Calculated properties

According to rVV10, C₅H₈F₄N₂O (space group C2/c, monoclinic) (+0.75% biaxial strain in the (001) plane) has an atomic volume of 9 Å³/atom. Measurements on unstrained C5H8F4N2O (C2/c) find a volume of 9.04 Å³/atom (93 K, diffraction). At the MACE-MPA-0 (machine-learned potential) level, Sr4Pd3Au5Sn2Ge6 (space group Fmm2) shows an atomic volume of 22 Å³/atom. At the EAM (force field) level, NiPt₄Fe₄ (space group I4/mmm, tetragonal) (at 4 GPa) shows an atomic volume of 12 Å³/atom. According to r2SCAN, D022 Al₃Nb (-1% biaxial strain in the (110) plane) has an atomic volume of 15 Å³/atom. At the optPBE-vdW level, Nb₃Si₅C₈ (space group P3m1, trigonal) (at 6 GPa) shows an atomic volume of 12 Å³/atom. At the HSE06 level, ordered Sr₀.₅Ca₀.₅Pt₃Al₂ (space group P6/mmm, hexagonal) shows an atomic volume of 18 Å³/atom. At the r2SCAN level, Co₄FeCr₃ (space group P2/m, monoclinic) shows an atomic volume of 10 Å³/atom. At the r2SCAN level, RhAuMnHf (space group F4̄3m, cubic) shows an atomic volume of 17 Å³/atom.